BaCu3Ga4 [#123] by RPBE -> theoretical band-gap energy 0.0 eV
KNa2CuO2 [#107] by HSE06 hybrid DFT -> theoretical band-gap energy 3.3 eV
Pt5PdGe2Si [#38], +3% uniaxial strain along [010] by LAK -> theoretical band-gap energy 0.0 eV
Li2FeCoO4 [#12] by DFT-LDA -> theoretical band-gap energy 0.0 eV
GaAl2N2P [#4] by HSE06@PBE -> theoretical band-gap energy 3.6 eV
hexagonal HgO, +1.5% uniaxial strain along [1-100] by PBE+D3(BJ) (remark: doubtful) -> theoretical band-gap energy 1.2 eV [measured: unstrained HgO (Pnma): band gap = 2.21 eV (300 K)]
MoWS4 [#187] by HSE06 hybrid DFT -> theoretical band-gap energy 1.3 eV [measured: MoWS4 (alloy, P63/mmc): band gap = 1.4 eV (photoluminescence at ambient conditions)]
trigonal YOF, started as C2/m by HSE06@PBE -> theoretical band-gap energy 6.8 eV [measured: band gap = 7.2 eV (powder)]
SnSi4C5 [P3m1], +0.75% biaxial strain in the (0001) plane by HSE06@PBE -> theoretical band-gap energy 1.8 eV
Ga4PAs3 [#8] by GW (G0W0 from PBE) -> theoretical band-gap energy 1.2 eV [measured: Ga4PAs3 (alloy, F-43m): band gap = 1.72 eV (film, photoluminescence)]
ZnPbO2 [#99] by vdW-DF-cx (remark: doubtful: it relaxed to a cell whose proportions differ from the given one's by over 8%) -> theoretical band-gap energy 1.4 eV
Sr2PbSnF8 [#99], on the lattice of Ba2PbSnF8 by HSE06@PBE -> theoretical band-gap energy 4.4 eV